DFT results

formula; space group; case; lab value; theory; remark; result
Al4CuNi2; C2/m; -; -; DFT-r2SCAN; -; incompressibility 115 GPa
Ag2ZnC2O6; P-3; -; -; r2SCAN+rVV10; doubtful; harmonic average of the effective mass of holes over crystal directions 2.052 m_e
BeZn3N2O; P4/mmm; -; -; DFT-r2SCAN; -; ΔH_f -0.51 eV atom⁻¹
RhPS; Pmn21; -; -; DFT-r2SCAN; -; cell volume per atom 15.5 Å3/atom
Cu5Co9; Amm2; +3.6% isotropic strain within the (001) plane; -; DFT-PBEsol; -; total magnetic moment per atom 1.03 μ_B/atom
NbGaBa2O6; P4/mmm; -2.4% uniaxial deformation along [100]; -; DFT-r2SCAN; -; cell volume per atom 13.2 Å3/atom
BaSr3Zr4O12; P-42m; +1% biaxial strain in the (001) plane, other dimensions held; -; PBE0; -; computed band-gap energy 5.74 eV
AlFe2RuC; P4/mmm; -; -; MACE-MPA-0 (machine-learned potential); -; "elastic tensor component C44 90.36 GPa; ν_VRH 0.257; longitudinal sound speed in the polycrystalline material 6.644 km/s; polycrystalline transverse sound velocity 3.800 km/s; θ_D^el 558.1 K"
cristobalite-type GeO2; P41212; -; GeO2 (P42/mnm): volume = 9.26 Å³/atom (diffraction); DFT-r2SCAN; -; cell volume per atom 14.7 Å3/atom
MoBaSe3; Pm-3m; -; -; PET-MAD-S 1.6 (machine-learned potential); -; "Voigt–Reuss–Hill shear modulus 26.50 GPa; Hill-averaged Young's modulus 69.95 GPa; elastic tensor component C11 91.32 GPa; elastic tensor component C12 51.54 GPa; elastic tensor component C44 32.11 GPa; ν_VRH 0.320"
Kr; Fm-3m; at p = 4 GPa; Kr (solid, Fm-3m) at ambient pressure: refractive index = 1.367 (at 589 nm, 67 K); HSE06+D3; -; "lowest photon energy hν with α ≥ 10 μm⁻¹ 9.755 eV; reflectance at 589 nm 4.622 %; index of refraction n for 589 nm light 1.548; 589 nm extinction coefficient 0.000; index of refraction n for 193 nm light 1.654; 193 nm extinction coefficient 0.000"
AuPd2V; P4/mmm; -; -; SCAN; -; "mean density of states in a window of roughly ±0.2 eV centred on E_F 0.827 states/eV per atom; average electron speed at the Fermi level 4.417 10⁵ m/s"
orthorhombic ZnSiN2; Pna21; -; -; vdW-DF-cx; -; cell volume per atom 10.4 Å3/atom
Ca2SSe; I-42d; -; -; DFT-PBEsol; -; "elastic tensor component C33 39.20 GPa; elastic tensor component C44 10.47 GPa; ν_VRH 0.432; longitudinal sound speed in the polycrystalline material 4.287 km/s; polycrystalline transverse sound velocity 1.479 km/s; θ_D^el 157.3 K"
C19H14F6N2; P-1; at p = 1 GPa; C19H14F6N2 (P-1) at ambient pressure: volume = 10.38 Å³/atom (90 K, diffraction); DFT (LDA); -; cell volume per atom 8.8 Å3/atom
Li2ZnSiTe4; P1; -; -; SevenNet-0 (machine-learned potential); -; incompressibility 17 GPa
α-GaAgO2; -; -0.8% uniaxial deformation along [0001]; unstrained GaAgO2 (Pna21): band gap = 2.2 eV (powder); DSH; -; computed minimum direct energy gap 4.084 eV
Fe2CoAl2Ga2; Fmmm; -3% biaxial strain in the (001) plane; -; DFT-PBEsol; -; "mean density of states in a window of roughly ±0.2 eV centred on E_F 0.504 states/eV per atom; strain energy per atom 30.27 meV/atom; direction-averaged in-plane stress σ_ip (positive for tension) -13.05 GPa"
C4H6N4O3Se2; P-1; lattice fixed to that of C4H6N4O3S2; -; rVV10; -; electron effective mass 2.05 m_e
Bi2Si3O9; P63/m; -; -; HSE12; -; computed band-gap energy 5.59 eV
PF3; Ama2; -; -; rev-vdW-DF2; doubtful: two programs disagree under rev-vdW-DF2; cell volume per atom 16.9 Å3/atom
Ag2TlNbO4; I-42m; -; -; SCAN; doubtful: it relaxed to a cell whose proportions differ from the given one's by over 8%; harmonic average of the effective mass of holes over crystal directions 1.500 m_e
Al12Ni3CuNb8; R-3m; -; -; DFT-PBEsol; -; cell volume per atom 14.7 Å3/atom
BiHgAsSe; R3m; -; -; PET-OMAD-S (machine-learned potential); -; ΔH_f 0.01 eV atom⁻¹